| formula | symmetry | system | functional | remark | result | lab value |
|---|---|---|---|---|---|---|
| ZnPdSr2Si6 | Cm, no. 8 | at 15 GPa | MS2 | - | electronic density of states near the Fermi level (within about 0.2 eV) 0.202 states/eV per atom | - |
| Ni5IrFe2 | I4/mmm, no. 139 | at 8 GPa | PBE | - | spin polarisation in the vicinity of the Fermi level -35.51 %; largest local spin magnetic moment μ_spin 2.886 Bohr magnetons | - |
| Rb | Im-3m | - | revPBE | - | bulk modulus B 2 GPa | bulk modulus = 3 GPa |
| ordered SnS0.5Se0.5 | Amm2, no. 38 | -3% biaxial strain in the (001) plane | rev-vdW-DF2 | - | maximum distance from Sn to its first-shell neighbors 2.900 Å; strain along the (001) plane normal 1.399 % | - |
| ordered Sc0.5Al0.5N | R-3m, no. 166 | - | LDA | - | calculated direct band gap 2.454 eV | - |
| PdZrGe2Si2 | C2, no. 5 | on the lattice of ZrNiGe2Si2 | PBEsol | - | electronic density of states near the Fermi level (within about 0.2 eV) 0.484 states/eV per atom | - |
| InLiO | P-42m | - | PBE | - | V/N 17.2 Å³ per atom | - |
| PbMo6S8 | R-3, no. 148 | - | AM05 | doubtful: the average over energy may be far from the value at the Fermi level itself, and can even change the other way | electronic density of states near the Fermi level (within about 0.4 eV) 0.497 states/eV per atom | - |
| rutile tin dioxide | P42/mnm, no. 136 | - | SevenNet-l3i5 (machine-learned potential) | - | V/N 12.6 Å³ per atom | volume = 11.91 Å³/atom (diffraction) |
| HfTiS4 | Pc | - | PBE | - | cell parameter a 6.038 Å; b-axis length 5.973 Å; lattice constant c 6.246 Å; mass per unit volume 5.229 g/cm3; ⟨dNN⟩ 2.446 Å; angle β between the conventional lattice vectors a and c 90.64 degrees | - |
| AuCu3-type Sn3Th | - | -2% biaxial strain in the (001) plane | rSCAN | - | electronic density of states near the Fermi level (within about 0.2 eV) 0.656 states/eV per atom; average band velocity magnitude at EF 6.204 10⁵ m/s; average in-plane stress (σxx + σyy)/2 (tensile > 0) -1.258 GPa | - |
| GaAlNP | P3m1 | -2% uniaxial strain along [11-20] | PBEsol | - | cell parameter a 3.508 Å; lattice constant c 5.829 Å; mass per unit volume 3.845 g/cm3; ⟨dNN⟩ 2.027 Å; minimum first-shell coordination distance d_min of Ga 2.075 Å; maximum distance from Ga to its first-shell neighbors 2.336 Å | - |
| SnWSe4 | P2/m | at 1 GPa | optB88-vdW | - | V/N 24.5 Å³ per atom | - |
| Al3Ni3Zr2Y | Ima2, no. 46 | - | PET-OMat-S (machine-learned potential) | - | V/N 16.7 Å³ per atom | - |
| Mg4LaSi3 | P4/mmm, no. 123 | - | PBEsol | - | electronic density of states near the Fermi level (within about 0.2 eV) 0.313 states/eV per atom | - |
| ordered Hf0.25Zr0.5Ti0.25N | Pmm2, no. 25 | +1% biaxial strain in the (001) plane | PBEsol | - | electronic density of states near the Fermi level (within about 0.2 eV) 0.291 states/eV per atom; E_strained − E_unstrained 3.911 meV per atom; average in-plane stress (σxx + σyy)/2 (tensile > 0) 5.680 GPa | - |
| Zn3SSe2 | I-4m2, no. 119 | -2% uniaxial strain along [001] | Stillinger-Weber (force field) | - | V/N 21.8 Å³ per atom | - |
| PbInLi2 | Fm-3m, no. 225 | - | WC | doubtful | electronic density of states near the Fermi level (within about 0.2 eV) 0.373 states/eV per atom; average band velocity magnitude at EF 11.06 10⁵ m/s | - |
| Ge2CO6 | C222, no. 21 | at 7.5 GPa | HSE06@PBE | - | calculated E_gap 5.54 eV | - |
| KCoFeF6 | P321 | - | r²SCAN | - | magnetization M 0.22 Bohr magnetons per atom | - |
| ordered Cd0.1Zn0.9 | Amm2, no. 38 | +1.5% biaxial strain in the (001) plane | PBEsol | doubtful: the k-mesh, or the interpolation on it, may be too coarse | electronic density of states near the Fermi level (within about 0.2 eV) 0.258 states/eV per atom | - |
| ordered Mg0.25Cd0.5Zn0.25S | Cm, no. 8 | - | PET-OMat-S (machine-learned potential) | - | lowest Γ-point phonon frequency excluding acoustic modes (imaginary reported as negative) 50.39 cm-1 | - |
| In6Se5S | - | nanosheet, +2% biaxial strain in its plane | r²SCAN | - | E_strained − E_unstrained 6.219 meV per atom; mean normal membrane stress (tension positive) 1.410 N/m | - |
| PbGe | F-43m, no. 216 | - | WC | - | electronic density of states near the Fermi level (within about 0.2 eV) 0.202 states/eV per atom; average band velocity magnitude at EF 8.138 10⁵ m/s | - |